Simulation summary

Compound & Symmetry & System & experimental value & Method & Result \\
\hline
LiF & Fm-3m & at 6 GPa & LiF (Fm-3m) at ambient pressure: band gap = 14.2 eV & GW (G₀W₀@PBE) & calculated VBM–CBM gap 14.58 eV \\
ZnO & F-43m & +1.5% biaxial strain in the (001) plane & - & PET-MAD-S 1.6+D3(BJ) (machine-learned potential) & ΔE vs. the undeformed cell 1.515 meV/atom; mean biaxial stress (tension positive) 1.282 GPa \\
TiRuPtSi2 & I-4m2 & on the lattice of ZrRuPtSi2 & - & DFT-PBEsol & out-of-plane (c-axis) ρλ product 9.070 10⁻¹⁶ Ω m² \\
antifluorite Na2Te & - & +0.8% axial strain in the [110] direction & - & HSE06@PBE & calculated smallest direct gap 2.817 eV \\
tetragonal Hf2Au & I4/mmm & +2.4% equibiaxial strain in (001), other strain components zero & - & DFT-PBEsol & phonon resistivity ρph perpendicular to c at T = 300 K 36.63 uOhm cm; phonon resistivity ρph parallel to c at T = 300 K 42.31 uOhm cm; electron-phonon coupling parameter 0.416; electron mean free path at 300 K 6.727 nm \\
B2 TiRu & Pm-3m & - & volume = 14.42 Å³/atom (diffraction) & SevenNet-0 (machine-learned potential) & volume 14.7 Å³/atom \\
cubic perovskite CsCaF3 & Pm-3m & pressure: 2 GPa & CsCaF3 (perovskite, Pm-3m) at ambient pressure: a = 4.522 Å & DFT-PBEsol & cell length a 4.445 Å; mass density 4.348 g cm⁻³; mean nearest-neighbor separation 2.407 Å; shortest Ca–neighbor distance in the first coordination shell 2.223 Å; maximum distance from Ca to its first-shell neighbors 2.223 Å; relative volume change -3.381 % \\
chalcopyrite NaPN2 & - & ε_biax = +1.5% in the (001) plane & - & DFT-PBEsol & lowest ω_opt(Γ) (< 0 if imaginary) 146.1 cm⁻¹; directionally averaged lattice thermal conductivity κL at 300 K 14.71 W m⁻¹ K⁻¹; κ_lat ⊥ c at 300 K 15.84 W m⁻¹ K⁻¹; lattice contribution to the c-axis thermal conductivity at 300 K 12.45 W m⁻¹ K⁻¹; average lattice thermal conductivity of the isotopically pure crystal at 300 K 14.71 W m⁻¹ K⁻¹ \\